AgIn2 [C2/m] | GGA-PBE (remark: doubtful) | V/N 23.5 Å³/atom; vs measured: AgIn2 (I4/mcm): volume = 22.17 Å³/atom (diffraction)